Calculated properties

MgB2O4 [I41/acd]
functional: DFT-r2SCAN
formation energy per atom: -2.61 eV/atom

ordered BeGe<sub>0.5</sub>Si<sub>0.5</sub>N<sub>2</sub> [Pmn2<sub>1</sub>, no. 31]
functional: DFT-r2SCAN
formation energy per atom: -1.08 eV/atom

Y<sub>2</sub>Zn<sub>17</sub> [R-3m, no. 166]
functional: DFT-r2SCAN
formation energy per atom: -0.28 eV/atom
lab value: formation enthalpy -533 kJ/mol, or -0.291 eV/atom (298 K, Zn vapour pressure)

Zn3W3O8 [Cm]
functional: r2SCAN+U
formation energy per atom: -1.70 eV/atom

As2 K1 P1 Zn4 [R-3m]
functional: r2SCAN+rVV10
formation energy per atom: -0.36 eV/atom

sodium hexafluoroscandate (Na<sub>3</sub>ScF<sub>6</sub>) [Ia-3, no. 206]
functional: DFT-HSE06
formation energy per atom: -3.41 eV/atom

La<sub>2</sub>Cu<sub>2</sub>O<sub>5</sub> [Pnma, no. 62]
functional: r2SCAN+U
formation energy per atom: -2.45 eV/atom

ordered In<sub>0.05</sub>Ga<sub>0.9</sub>Al<sub>0.05</sub>N [Pmm2, no. 25]
functional: DFT-r2SCAN
formation energy per atom: -0.66 eV/atom

PbLuCuSe<sub>2</sub>S [Pnma, no. 62]
functional: DFT-HSE06
formation energy per atom: -1.16 eV/atom

ordered PtTe<sub>0.75</sub>Se<sub>0.25</sub> [R3m, no. 160]
functional: r2SCAN+D4
formation energy per atom: -0.35 eV/atom

γ′-GaSe [R-3m]
functional: HSE06+D3
formation energy per atom: -0.67 eV/atom
lab value: GaSe (P-6m2): formation enthalpy -159 kJ/mol (298 K)

AcTa<sub>2</sub>O<sub>6</sub> [P4/mmm, no. 123]
functional: r2SCAN+rVV10
formation energy per atom: -3.33 eV/atom

bismuth indate (BiInO<sub>3</sub>) [Pnma, no. 62]
functional: HSEsol
formation energy per atom: -1.40 eV/atom

scheelite-type BaMoO4 [I41/a]
functional: DFT-r2SCAN
formation energy per atom: -2.76 eV/atom
lab value: formation enthalpy -373.8 kcal/mol (298 K)

K3 O1 Rb1 [Cmcm]
functional: DFT-PBEsol
formation energy per atom: -0.63 eV/atom

InGeSe [R-3m, no. 166]
functional: r2SCAN+rVV10
formation energy per atom: -0.43 eV/atom

MnBeB3 [P2/m]
functional: DFT-PBEsol
formation energy per atom: -0.21 eV/atom

Ba<sub>3</sub>Pb<sub>3</sub>TiNb<sub>4</sub>O<sub>18</sub> [R3m, no. 160]
functional: DFT-HSE06
formation energy per atom: -2.59 eV/atom

lutetium bismuthide (LuBi) [P-6m2, no. 187]
functional: DFT-r2SCAN
formation energy per atom: -0.64 eV/atom

Be<sub>2</sub>Ga<sub>2</sub>SnO<sub>7</sub> [Cmc2<sub>1</sub>, no. 36]
functional: DFT-HSE06
formation energy per atom: -2.10 eV/atom

Li4Cu3Ge2C6 [P-3m1]
functional: DFT-r2SCAN
formation energy per atom: -0.11 eV/atom

Co3Cu [Pm-3m]
functional: DFT-r2SCAN
formation energy per atom: 0.09 eV/atom

copper(I) perrhenate (CuReO<sub>4</sub>) [I-4, no. 82]
functional: r2SCAN+U
formation energy per atom: -1.50 eV/atom

Ga<sub>2</sub>Al<sub>3</sub>B<sub>3</sub>O<sub>12</sub> [P2<sub>1</sub>/c, no. 14]
functional: DFT-r2SCAN
formation energy per atom: -2.71 eV/atom

ordered CdSn<sub>0.25</sub>Ge<sub>0.5</sub>Si<sub>0.25</sub>As<sub>2</sub> [P-4, no. 81]
functional: r2SCAN+rVV10
formation energy per atom: -0.15 eV/atom

BeBO<sub>3</sub> [P2<sub>1</sub>/c, no. 14]
functional: DFT-r2SCAN
formation energy per atom: -2.29 eV/atom

ZnInPS [R3m]
functional: r2SCAN+rVV10
formation energy per atom: -0.59 eV/atom

BeCdZn<sub>2</sub>P<sub>4</sub> [P2<sub>1</sub>, no. 4]
functional: DFT-r2SCAN
formation energy per atom: -0.17 eV/atom

Nb<sub>5</sub>GaSn<sub>2</sub> [I4/mcm, no. 140]
functional: r2SCAN+rVV10
formation energy per atom: -0.34 eV/atom

Er2O2Se [P-3m1]
functional: DFT-r2SCAN
formation energy per atom: -3.48 eV/atom

ordered Zr<sub>0.5</sub>Ti<sub>0.5</sub>RuTe [P-4m2, no. 115]
functional: DFT-r2SCAN
formation energy per atom: -0.74 eV/atom

BaBi2OF10 [P1], no spin
functional: r2SCAN+rVV10
formation energy per atom: -2.45 eV/atom